tetragonal lead(II) titanate, at 16 GPa | PBEsol (remark: doubtful) | electron effective mass: 0.63 electron masses
monoclinic CdSnO2 (No. 11), at 3 GPa | PBE+D3(BJ) | longest distance from Cd to its first shell of neighbours: 2.406 Å | change in volume: -4.689 %
monoclinic TaNbN2 (No. 8), -3% biaxial strain in the (010) plane | PBEsol | density of states within about 0.4 eV of the Fermi level: 0.499 states/eV per atom | energy relative to the unstrained cell: 18.59 meV/atom | mean in-plane stress, positive in tension: -7.003 GPa
BiSbTe3, 2D form | r2SCAN | formation energy: -0.17 eV per atom
orthorhombic BaCa2Sb2 (No. 36) | SCAN (remark: doubtful: it includes the strain energy of another functional's geometry) | formation energy: -1.15 eV per atom
rhombohedral LaSb2FeO6 (No. 146) | PET-OMat-S (machine-learned potential) (remark: doubtful: it relaxed to a cell whose proportions differ from the given one's by over 8%) | volume: 17.6 Å³ per atom
L10 AuCu (P4/mmm) | MACE-MPA-0 (machine-learned potential) | shear modulus (Hill average): 33.42 GPa | Young's modulus (Hill average): 92.43 GPa | elastic constant C11: 162.7 GPa | elastic constant C12: 110.9 GPa | elastic constant C13: 124.2 GPa | elastic constant C33: 141.3 GPa; vs experiment: AuCu (fcc, Fm-3m): Young's modulus = 102.97 GPa (polycrystal)
trigonal Mo2STe3 (No. 156) | LDA (remark: doubtful: the gap is so narrow that the bands may be inverted) | hole mass (harmonic mean over directions): 1.228 m_e
cubic perovskite lead metastannate | PBE (remark: without LO-TO splitting) | highest zone-center phonon: 638 cm⁻¹
orthorhombic bismuth selenide bromide (No. 62), on the lattice of BiSBr | r²SCAN+D4 | electron effective mass: 0.32 electron masses
CuMnSb (I-4m2) | MACE-MPA-0 (machine-learned potential) | formation energy: 0.05 eV per atom
hexagonal close-packed elemental potassium | PBE | volume: 73.2 Å³ per atom; vs experiment: K (Im-3m): volume = 71.77 Å³/atom (66 K, diffraction)
tetragonal SnGeO2 (No. 129), +0.8% biaxial strain in the (001) plane | LDA | volume: 14.8 Å³ per atom
monoclinic MgZn6O7 (No. 8), +0.5% biaxial strain in the (001) plane | PBE | volume: 12.4 Å³ per atom
tetragonal SnCd2Se3 (No. 139), +1.2% biaxial strain in the (100) plane | PBE | theoretical band gap: 0.00 eV
δ-gallium monoselenide, -2.4% biaxial strain in the (0001) plane | CHGNet 0.3.0+D3(BJ) (machine-learned potential) | energy relative to the unstrained cell: 6.635 meV/atom | mean in-plane stress, positive in tension: -1.834 GPa